DFT results

| Compound | Space group | Case | Method | Remark | Result | experiment |
|---|---|---|---|---|---|---|
| InSb | Pmmn | -1.5% uniaxial strain along [100] | PBE | - | cell volume per atom 28.2 Å³/atom | unstrained InSb (F-43m): volume = 33.85 Å³/atom (diffraction) |
| In2AlAs3 | I-4m2 | - | r2SCAN | - | theoretical energy band gap 0.79 eV | - |
| rhombohedral Au2CuSn3 | R-3c | under 4.5 GPa pressure | r2SCAN | - | cell volume per atom 20.7 Å³/atom | - |
| L12 NbRu3 | Pm-3m | at 10 GPa | optB88-vdW | - | density of electronic states g(E) within roughly 0.2 eV on either side of the Fermi level 1.092 states/eV per atom; average Fermi velocity 5.050 10⁵ m/s | - |
| cubic TaVCo4 | F-43m | - | CHGNet 0.3.0 (machine-learned potential) | - | cell volume per atom 12.1 Å³/atom | - |
| rhombohedral B6N5Sb | R32 | - | rev-vdW-DF2 | - | conduction-band effective mass 0.75 mₑ | - |
| Pb3GeSe4 | Pm-3m | - | PBEsol | doubtful | Hill-averaged shear modulus GH 32.37 GPa; Young's modulus (Voigt–Reuss–Hill average) 81.76 GPa; elastic tensor component C11 147.7 GPa; elastic tensor component C12 12.42 GPa; elastic tensor component C44 18.78 GPa; Voigt-Reuss-Hill Poisson ratio ν_VRH 0.263 | - |
| Cd3ZnSe4 | P3m1 | +4.5% shear strain between [11-20] and [1-100] | PBE | - | mean nearest-neighbour (NN) spacing 2.602 Å; shortest bond length from Se to its first coordination sphere 2.487 Å; distance from selenium to the furthest atom in its first coordination sphere 2.686 Å | - |
| cubic CaMg4Y | F-43m | - | PBE+U | - | cell volume per atom 27.0 Å³/atom | - |
| MgZnO2 | P3m1 | - | PBE | - | cell volume per atom 12.3 Å³/atom | - |
| rhombohedral magnesium titanate | R-3c | under 12 GPa pressure | PBEsol | - | cell volume per atom 9.6 Å³/atom | MgTiO3 (R-3) at ambient pressure: volume = 10.25 Å³/atom (diffraction) |
| antimony selenide | - | free-standing 2D crystal, biaxial strain ε∥ = +1% | PBEsol | - | ionisation energy 5.20 eV | - |
| monoclinic WMo5N6 | C2/m | +2% uniaxial strain parallel to [010] | PBEsol | - | cell parameter a 14.63 Å; lattice constant b 2.883 Å; c-axis lattice parameter 5.636 Å; ρ 10.45 g/cm^3; mean nearest-neighbour (NN) spacing 2.155 Å; shortest bond length from W to its first coordination sphere 2.149 Å | - |
| In6Sn | C2/m | -0.75% biaxial strain in the (001) plane | SCAN | - | theoretical energy band gap 0.00 eV | - |
| monoclinic Fe4OF7 | Pc | - | PBE+U | - | net magnetic moment μ 0.00 μB/atom | - |
| orthorhombic ordered Hf0.25Ti0.75Si | Pmmm | +4.5% isotropic strain within the (010) plane | PBE | - | cell parameter a 3.863 Å; lattice constant b 4.053 Å; c-axis lattice parameter 7.988 Å; ρ 5.768 g/cm^3; mean nearest-neighbour (NN) spacing 2.755 Å; shortest bond length from Ti to its first coordination sphere 2.738 Å | - |